Computed values

## Bi2HgO4 (C2/m)
r2SCAN+rVV10 results
volume per atom: 16 Å³/atom

## SbNOF8 (#1), nonmagnetic calculation
r2SCAN+rVV10 results
volume per atom: 14 Å³/atom

## TiW (Fd-3m)
GGA-PBEsol results
volume per atom: 16 Å³/atom

## CsNi2Ge2 (#139)
r²SCAN results
volume per atom: 23 Å³/atom

## GaSe (I4/mcm)
r2SCANh results
volume per atom: 24 Å³/atom
measured: GaSe (P63/mmc): volume = 24.13 Å³/atom (diffraction)

## rock-salt magnesium oxide
r2SCAN+rVV10 results
volume per atom: 9 Å³/atom
measured: volume = 9.28 Å³/atom (77 K, diffraction)

## SrCu2O4 (I41/a)
r2SCANh results
volume per atom: 12 Å³/atom

## strontium orthotellurate (#2)
HSE results
volume per atom: 15 Å³/atom